DFT results

Compound & Symmetry & Method & E_f [eV atom⁻¹] & experiment \\
\hline
HfSiO4 & Pmc21 & DFT-PBE & -2.96 & HfSiO4 (I41/amd): formation enthalpy = -2050 kJ/mol (powder, 298 K, drop solution calorimetry) \\